DFT results

r2SCAN meta-GGA predicts that Ca6GaN5 (P63/mcm, hexagonal) has a dω/dP of the highest-frequency phonon of 8.3 cm-1/GPa, a mode Grüneisen parameter γ of the highest optical phonon of 0.91, a minimum of −∂ln ωi/∂ln V over modes with ωi ≥ 50 cm-1 of 0.2 and a volumetric elastic modulus of 79 GPa.
r2SCAN+U predicts that double perovskite Ca2MnWO6 has a dω/dP of the highest-frequency phonon of 3.4 cm-1/GPa, a mode Grüneisen parameter γ of the highest optical phonon of 0.62, a minimum of −∂ln ωi/∂ln V over modes with ωi ≥ 50 cm-1 of 0.47 and a volumetric elastic modulus of 145 GPa.
r2SCAN meta-GGA gives Ni3B (Pnma, orthorhombic) a dω/dP of the highest-frequency phonon of 3.6 cm-1/GPa, a mode Grüneisen parameter γ of the highest optical phonon of 1.36, a minimum of −∂ln ωi/∂ln V over modes with ωi ≥ 50 cm-1 of 1.3 and a volumetric elastic modulus of 250 GPa.
r2SCAN meta-GGA predicts that Mo2C (P-31m, trigonal) has a dω/dP of the highest-frequency phonon of 3.7 cm-1/GPa, a mode Grüneisen parameter γ of the highest optical phonon of 1.71, a minimum of −∂ln ωi/∂ln V over modes with ωi ≥ 50 cm-1 of 0.77 and a volumetric elastic modulus of 310 GPa. Experimentally, Mo2C (Pbcn) has a bulk modulus of 307 GPa (by high-pressure x-ray diffraction).
r2SCAN+U gives spinel MnGa2O4 a dω/dP of the highest-frequency phonon of 4.8 cm-1/GPa, a mode Grüneisen parameter γ of the highest optical phonon of 1.26, a minimum of −∂ln ωi/∂ln V over modes with ωi ≥ 50 cm-1 of 0.2 and a volumetric elastic modulus of 186 GPa.
r2SCAN meta-GGA predicts that CuAl2-type Ta2Ni has a dω/dP of the highest-frequency phonon of 2.5 cm-1/GPa, a mode Grüneisen parameter γ of the highest optical phonon of 1.65, a minimum of −∂ln ωi/∂ln V over modes with ωi ≥ 50 cm-1 of 1.0 and a volumetric elastic modulus of 231 GPa.
r2SCAN meta-GGA gives B2 CoAl (Pm-3m, cubic) a dω/dP of the highest-frequency phonon of 3.2 cm-1/GPa, a mode Grüneisen parameter γ of the highest optical phonon of 1.64, a minimum of −∂ln ωi/∂ln V over modes with ωi ≥ 50 cm-1 of 1.64 and a volumetric elastic modulus of 174 GPa. As measured, it has a bulk modulus of 162 GPa.
r2SCAN meta-GGA predicts that Ni2HfSb (P63/mmc) has a dω/dP of the highest-frequency phonon of 3.0 cm-1/GPa, a mode Grüneisen parameter γ of the highest optical phonon of 2.05, a minimum of −∂ln ωi/∂ln V over modes with ωi ≥ 50 cm-1 of 1.4 and a volumetric elastic modulus of 162 GPa.
r2SCAN meta-GGA predicts that TiW3 (Immm) has a dω/dP of the highest-frequency phonon of 2.0 cm-1/GPa, a mode Grüneisen parameter γ of the highest optical phonon of 1.68, a minimum of −∂ln ωi/∂ln V over modes with ωi ≥ 50 cm-1 of 1.08 and a volumetric elastic modulus of 256 GPa.
r2SCAN meta-GGA gives MgTa2O6 (P42/mnm, tetragonal) a dω/dP of the highest-frequency phonon of 4.5 cm-1/GPa, a mode Grüneisen parameter γ of the highest optical phonon of 0.99, a minimum of −∂ln ωi/∂ln V over modes with ωi ≥ 50 cm-1 of -5.0 and a volumetric elastic modulus of 195 GPa. When it is measured, the bulk modulus is 205.8 GPa (powder, high-pressure synchrotron X-ray diffraction).
r2SCAN meta-GGA predicts that CrB-type SrGe (Cmcm, orthorhombic) has a dω/dP of the highest-frequency phonon of 7.4 cm-1/GPa, a mode Grüneisen parameter γ of the highest optical phonon of 1.58, a minimum of −∂ln ωi/∂ln V over modes with ωi ≥ 50 cm-1 of 0.8 and a volumetric elastic modulus of 42 GPa.
r2SCAN+rVV10 gives GaSe (P-6m2, hexagonal) a dω/dP of the highest-frequency phonon of 4.6 cm-1/GPa, a mode Grüneisen parameter γ of the highest optical phonon of 0.39, a minimum of −∂ln ωi/∂ln V over modes with ωi ≥ 50 cm-1 of -0.2 and a volumetric elastic modulus of 26 GPa. When it is measured, the bulk modulus is 34 GPa (give or take 2, by compression).